| Compound | Symmetry | System | Method | Remark | Result | experiment |
|---|---|---|---|---|---|---|
| trigonal Pb4CGe3 | P3m1, trigonal | - | HSE06 hybrid DFT | - | bulk modulus B_0 22 GPa | - |
| H2CdF4 | C2/m | at 7.5 GPa | DFT (PBEsol) | - | harmonic average of the effective mass of holes over crystal directions 2.666 m_0 | - |
| monoclinic LiNaBi2Te4 | P2/m, monoclinic | - | DSH | - | computed energy band gap 1.58 eV | - |
| CoPt2Pd2 | I4/mmm | - | r2SCAN meta-GGA | - | mean density of states in a window of roughly ±0.2 eV centred on E_F 1.034 states/eV per atom; spin polarization P close to the Fermi level -42.77 %; highest spin magnetic moment among all atomic sites 2.237 Bohr magnetons | - |
| trigonal MgPb2Zn3Te6 | P3m1, trigonal | - | HSE06 hybrid DFT | - | average electron effective mass 0.48 m_0 | - |
| tetragonal EuNi2Sb2 | I4/mmm, tetragonal | - | PBEsol+SOC | - | mean density of states in a window of roughly ±0.2 eV centred on E_F 1.297 states/eV per atom; highest spin magnetic moment among all atomic sites 6.464 Bohr magnetons; maximum absolute m_orb over all atomic sites 0.397 Bohr magnetons | - |
| In2CaGe | Fm-3m | - | OFR2 | - | mean density of states in a window of roughly ±0.2 eV centred on E_F 0.339 states/eV per atom; average v_F 9.681 10⁵ m/s | - |
| tetragonal Mn2B | I4/mcm, tetragonal | - | BEEF-vdW | - | volume per atom 8.8 Å^3/atom | volume 9.29 Å³/atom (diffraction) |
| tetragonal CrHfF6 | I4/mmm, tetragonal | at 3 GPa | DFT-LDA | - | magnetic moment per atom 0.50 Bohr magnetons per atom | - |
| tetragonal LaFeGa5 | P4/mmm, tetragonal | - | PET-OMat-S (machine-learned potential) | not the ground state | G_VRH 49.86 GPa; Young's modulus E in the Hill approximation 121.9 GPa; C11 142.5 GPa; C12 23.87 GPa; C13 48.96 GPa; C33 130.1 GPa | - |
| cubic Pb2FeBiO6 | Fm-3m, cubic | - | optB88-vdW+SOC | - | mean density of states in a window of roughly ±0.2 eV centred on E_F 0.201 states/eV per atom; highest spin magnetic moment among all atomic sites 3.478 Bohr magnetons; maximum absolute m_orb over all atomic sites 0.035 Bohr magnetons | - |
| cubic AuSnSb | F-43m, cubic | - | HSE06 hybrid DFT | doubtful | mean density of states in a window of roughly ±0.4 eV centred on E_F 0.296 states/eV per atom | - |
| orthorhombic LaAuCu2 | Cmcm, orthorhombic | - | HLE17 | - | mean density of states in a window of roughly ±0.2 eV centred on E_F 0.875 states/eV per atom | - |
| monoclinic Cu2Al2GeO6 | C2/m, monoclinic | - | HSE06+BSE | - | 589 nm refractive index with excitonic contributions included 2.085 | - |
| orthorhombic CdHg3ZnSe5 | Imm2, orthorhombic | - | HSE06 hybrid DFT | - | computed energy band gap 0.53 eV | - |
| Ti3GaC | Pm-3m | +3% biaxial strain in the (001) plane | DFT (PBEsol) | - | computed energy band gap 0.00 eV | - |
| tetragonal MoNi2Ga | P4/mmm, tetragonal | - | DFT-LDA | - | mean density of states in a window of roughly ±0.2 eV centred on E_F 0.814 states/eV per atom; average v_F 3.757 10⁵ m/s | - |
| tetragonal Co4IrNiAl6 | P4mm, tetragonal | - | r2SCAN meta-GGA | doubtful | formation energy -0.65 eV atom⁻¹ | - |
| monoclinic BiIn2GaTe6 | Cm, monoclinic | - | r2SCAN+D3(BJ) | doubtful | harmonic average of the effective mass of holes over crystal directions 0.554 m_0 | - |
| tetragonal FeIr3 | I4/mmm, tetragonal | - | HSE03 | - | magnetic moment per atom 0.97 Bohr magnetons per atom | - |
| KAg2TlSe2 | P-3m1 | - | HSE06 hybrid DFT | - | formation energy -0.57 eV atom⁻¹ | - |
| K3Rb3H4F2 | C2 | - | SevenNet-0 (machine-learned potential) | - | volume per atom 23.7 Å^3/atom | - |
| tetragonal Co9B2Ge4 | I-42m, tetragonal | +1.5% uniaxial strain along [001] | SevenNet-0 (machine-learned potential) | - | energy relative to the unstrained structure 1.224 meV/atom; uniaxial stress (+ tensile, − compressive) 2.374 GPa | - |
| rhombohedral Cd2HgZnS4 | R3m, rhombohedral | - | HSE06 hybrid DFT | - | unit-cell edge length a 4.085 Å; lattice parameter c 40.24 Å; volumetric mass density 5.303 g/cm^3; mean distance to the closest neighbouring atom 2.474 Å | - |
| trigonal Ge2CuS3 | P-3m1, trigonal | - | DFT (PBEsol) | - | formation energy -0.24 eV atom⁻¹ | - |
| orthorhombic LiVPO5 | Aem2, orthorhombic | - | r2SCAN meta-GGA | - | volumetric mass density 3.238 g/cm^3; mean distance to the closest neighbouring atom 1.616 Å; unit-cell edge length a 4.387 Å; length of lattice vector b 8.776 Å; lattice parameter c 8.997 Å; d_min(V–any atom) 1.617 Å | - |
| monoclinic Al8PAs3Sb4 | C2, monoclinic | -1.5% uniaxial strain along [010] | r2SCAN meta-GGA | - | maximum first-shell bond length around antimony 2.672 Å; ⟨ε_⊥⟩ 0.498 % | - |
| trigonal PdRu6Sn4 | P3m1, trigonal | at 9 GPa | DFT (PBEsol) | - | volume per atom 15.8 Å^3/atom | - |
| orthorhombic In3Ga5Sb5As3 | Pmm2, orthorhombic | - | r2SCAN meta-GGA | - | formation energy -0.27 eV atom⁻¹ | - |
| Fe6GaTl | P4/mmm | -1.5% biaxial strain in the (001) plane | CHGNet 0.3.0 (machine-learned potential) | doubtful: it relaxed to a cell whose proportions differ from the given one's by over 8% | volume per atom 13.4 Å^3/atom | - |
| MoCoIrGe | F-43m | - | DFT (PBEsol) | - | formation energy -0.06 eV atom⁻¹ | - |
| trigonal Ti5Mo | P-3m1, trigonal | - | r2SCAN meta-GGA | - | mean density of states in a window of roughly ±0.2 eV centred on E_F 1.807 states/eV per atom | - |